Calculated properties

Calculations on BaNaO6ScW in F-43m with HSE06 yield a lowest optical phonon frequency at Γ (imaginary shown as negative) of 36.73 cm-1.
With SevenNet-l3i5 (machine-learned potential), we obtain for GaOSr3 in Pm-3m a G_Hill of 20.27 GPa, a Hill Young's modulus EH of 50.83 GPa, an elastic stiffness c11 of 63.18 GPa, an elastic stiffness c12 of 20.00 GPa, an elastic stiffness c44 of 19.44 GPa and a Poisson's ratio (Voigt–Reuss–Hill average) of 0.254.
With HSE06, we obtain for Cr3MoNb2 in R-3m (+1% biaxial strain parallel to (0001)) (remark: without LO-TO splitting) a highest phonon wavenumber at q = 0 (without LO–TO splitting) of 393 cm-1.
Calculations on LuScO2S in P4mm (on the lattice of LaScO2S) with r2SCAN yield a mean NN distance of 2.228 Å and an average of the 4 shortest interatomic distances from the Lu site of 2.289 Å.
With AM05, we obtain for HgTe in F-43m a cell volume per atom of 35.0 Å³/atom. In the lab, HgTe (F-43m) shows a volume of 33.50 Å³/atom (diffraction).
With PET-OMat-S (machine-learned potential), we obtain for AsBe2K2P in P-6m2 a ΔEf of -0.41 eV per atom.
With r2SCAN, we obtain for PtSi2 in Pnnm a cell parameter a of 5.621 Å, a unit cell dimension b of 6.049 Å, a c-axis lattice parameter of 2.822 Å, a density of 8.698 g/cc and a mean NN distance of 2.391 Å.
Calculations on CNNbTa in R3m with r2SCAN-L yield a cell volume per atom of 11.1 Å³/atom.